Calculations on SiGe5P6 (space group Cm) with HSEsol (remark: doubtful) yield a calculated band gap of 0.28 eV.
With LDA, we obtain for Co₂AlGe₂ (cobalt aluminum germanide) (space group P3̄m1, #164) a formation energy of -0.41 eV per atom.
Calculations on K₂CoO₂F (space group P3̄m1, #164) with HSE06 yield a calculated smallest direct gap of 4.244 eV, a shear modulus (Hill average) of 66.31 GPa, a Young's modulus (Hill average) of 164.1 GPa, an elastic constant C11 of 208.6 GPa, an elastic constant C12 of 49.17 GPa and an elastic constant C13 of 51.30 GPa.
Calculations on the Ti-Ru-Sn compound Ti₂Ru₃Sn (space group P3̄m1, #164) (keeping the Sc₂Ru₃Sn lattice) with LDA yield a calculated smallest direct gap of 0.310 eV.
In experiments on Cd0.25Zn0.75S (alloy, P63mc), the band gap is 3.2 eV (film, optical absorption). With HSE06, we obtain for CdZn₃S₄ (cadmium zinc sulfide) (space group P4̄m2, #115) a calculated band gap of 2.90 eV.
Calculations on Rb₂HOBr (space group P2₁/m, #11) (-1% [001] uniaxial strain) with r2SCAN (remark: without LO-TO splitting) yield a highest zone-center phonon frequency of 3767 cm⁻¹.
With LDA, we obtain for VSnS₂Se₂ (space group P3̄m1, #164) a formation energy of -0.56 eV per atom.
With WC, we obtain for SnSi₂ (tin silicide) (space group I4̄m2, #119) (external pressure of 6 GPa) (remark: doubtful: the gap is so narrow that the bands may be crossed or inverted) a calculated smallest direct gap of 0.183 eV.
Calculations on Cd₂AlNO₂ (space group Cmc2₁, #36) with SevenNet-l3i5 (machine-learned potential) (remark: without LO-TO splitting) yield a highest zone-center phonon frequency of 741 cm⁻¹.
As measured, Na2Se (Fm-3m) has a density of 2.625 g/cm³ (283 K). Calculations on Na2Se (space group Fdd2) with r2SCAN yield a density of 2.757 g/cm³, a mean distance to the nearest neighbour of 2.845 Å, a lattice constant a of 8.585 Å, a lattice constant b of 15.54 Å, a lattice constant c of 4.512 Å and a mean distance from the Na site to its 8 nearest neighbours of 3.068 Å.
Calculations on wurtzite-stannite Cu₂CdSiSe₄ (+1% [100] uniaxial strain) with HSE06 yield a volume of 22.8 Å³ per atom.
With r²SCAN+D3(BJ), we obtain for SiSbSe3 (space group R-3) a hole mass (harmonic mean over directions) of 0.578 m_e and a highest zone-centre vibration of the computed cell of 544.6 cm⁻¹.
Calculations on TiPt₂Se₄Te₂ (space group P3̄m1, #164) (+2% [112̄0] uniaxial strain) with r²SCAN+D3(BJ) yield a volume of 23.0 Å³ per atom.
Calculations on RbMg₄P₂As (space group P4/mmm, #123) (+2.4% [100] uniaxial strain) with PET-OMat-S+D3(BJ) (machine-learned potential) yield a volume of 24.3 Å³ per atom.
With PBEsol, we obtain for Ta2WSiC4 (space group P3m1) (-0.8% biaxial strain in the (0001) plane) a density of states within about 0.2 eV of the Fermi level of 0.486 states/eV per atom, an energy relative to the unstrained cell of 1.587 meV/atom and a mean in-plane stress, positive in tension of -2.649 GPa.
With r2SCAN, we obtain for Pt2Ge (space group I4/mmm) a lowest optical phonon at the zone centre (negative if imaginary) of 107.9 cm⁻¹.